First-principles data

CdI2-type cobalt(II) iodide by RPBE (remark: it relaxed far from the starting structure) => volume per atom 41.5 Å³/atom
RbTiO(PO4) in Pna21 by HSEsol => bulk modulus 94 GPa
löllingite-type ruthenium diarsenide by rev-vdW-DF2 => unit-cell edge length a 5.464 Å, lattice parameter b 6.217 Å, c 2.999 Å [experiment: a = 5.428, b = 6.183, c = 2.969 Å (diffraction, on the paper's own axes)]
rhombohedral boron carbide by SCAN => orientation-averaged shear modulus G 192 GPa, Young's modulus of a randomly oriented polycrystal 454 GPa, isotropic Poisson's ratio 0.182, C11 531 GPa, C12 114 GPa, C13 73.9 GPa [experiment: shear modulus = 190 GPa (300 K), Young's modulus = 450 GPa, Poisson's ratio = 0.207 (B4C type)]
B2 PdAl in Pm-3m by r2SCAN+rVV10 => unit-cell edge length a 3.044 Å [experiment: a = 3.053 Å (B2, high-temperature phase, 560-700 C)]
CaF2 in Fm-3m by OFR2 => formation energy -3.93 eV atom⁻¹ [experiment: formation enthalpy = -1219.6 kJ/mol (fluorite, 298 K)]
zircon-type neodymium vanadate by HSEsol => volume per atom 14.1 Å³/atom [experiment: volume = 14.39 Å³/atom (diffraction)]
half-Heusler HoNiSb by HSE06+D3 (remark: 4f levels left out) => calculated smallest direct gap 1.63 eV
russellite bismuth tungstate by BLYP => volume per atom 15.6 Å³/atom [experiment: volume = 13.55 Å³/atom (diffraction)]
clinopyroxene calcium magnesium metasilicate by r2SCAN+rVV10 => formation energy -3.25 eV atom⁻¹ [experiment: formation enthalpy = -3206.2 kJ/mol (diopside, 298 K)]
monoclinic zinc tungstate, structure relaxed at the r²SCAN level by G0W0 from r2SCAN => calculated energy band gap 4.67 eV
almandine garnet Fe3Al2Si3O12 by AM05 => Fe spin magnetic moment m_s 3.44 Bohr magnetons
wolframite indium niobate by HSE06+D3 => bulk modulus 192 GPa [experiment: bulk modulus = 179 GPa (powder, synchrotron X-ray diffraction under pressure)]
cadmium germanium phosphide chalcopyrite, structure relaxed at the r²SCAN level by QSGW => calculated smallest direct gap 1.83 eV [experiment: band gap = 1.8 eV]
HoB2 in P6/mmm by HSE06+D3 => volume per atom 11.4 Å³/atom [experiment: volume = 11.85 Å³/atom (diffraction)]
cubic boron arsenide by vdW-DF2 => volume per atom 14.8 Å³/atom [experiment: volume = 13.63 Å³/atom (diffraction)]
MnNi in P4/mmm by HSE06 => volume per atom 13.0 Å³/atom [experiment: volume = 11.89 Å³/atom (diffraction)]
CrF3 (chromium(III) fluoride) in R-3c, rhombohedral by r2SCAN0 => calculated smallest direct gap 7.01 eV
LaAuSb2 in P4/nmm, tetragonal by LAK => volume per atom 28.1 Å³/atom [experiment: volume = 25.66 Å³/atom (diffraction)]
LaFe4Sb12 in Im-3 by r2SCAN+rVV10 (remark: in its own antiferromagnetic order) => magnetic moment 0.00 μ_B/atom
monoclinic nickel diphosphide by r2SCAN+rVV10 => unit-cell edge length a 6.413 Å, lattice parameter b 5.571 Å, c 5.589 Å, crystallographic angle β 119.30 deg [experiment: a = 6.374, b = 5.616, c = 5.629 Å (single crystal, 100 K, single-crystal X-ray diffraction, on the paper's own axes)]
AlBr3 (aluminum bromide) in P21/c, monoclinic by LAK => unit-cell edge length a 7.560 Å, lattice parameter b 6.922 Å, c 10.144 Å, crystallographic angle β 97.01 deg
Heusler Rh2MnGe in Fm-3m, cubic by OFR2 => Rh spin magnetic moment m_s 0.00 Bohr magnetons, Mn spin magnetic moment m_s 3.58 Bohr magnetons
vulcanite copper monotelluride in Pmmn, orthorhombic by LAK => volume per atom 25.5 Å³/atom [experiment: volume = 22.45 Å³/atom (diffraction)]
Cs2SO4 (cesium sulfate) in Pnma, orthorhombic by r2SCAN (remark: without LO-TO splitting) => highest optical phonon frequency at Γ 1134 cm⁻¹
GdPt in Pnma, orthorhombic by AM05 => magnetic moment 3.56 μ_B/atom [experiment: net moment = 3.35 μB/atom (at 4.2 K, from the spontaneous magnetisation)]
Ir3Ge7-type molybdenum antimonide by r2SCAN0 => volume per atom 21.6 Å³/atom
EuIn2As2 in P63/mmc by RPBE => longitudinal sound speed 3.48 km s⁻¹, shear wave velocity 2.05 km s⁻¹, Debye characteristic temperature 218 K
LiCa3OsO6 in R-3c, rhombohedral by rev-vdW-DF2 => unit-cell edge length a 9.241 Å, c 10.748 Å [experiment: a = 9.274, c = 10.78 Å (290 K, diffraction)]
B1 rubidium chloride by HSEsol => volume per atom 35.0 Å³/atom [experiment: volume = 35.60 Å³/atom (diffraction)]
Hg7InS6Cl5 in P-1, triclinic by PBE+D3 => calculated smallest direct gap 1.53 eV
rock-salt lanthanum monoselenide in Fm-3m, cubic by r2SCAN => unit-cell edge length a 6.105 Å [experiment: a = 6.066 Å (NaCl type)]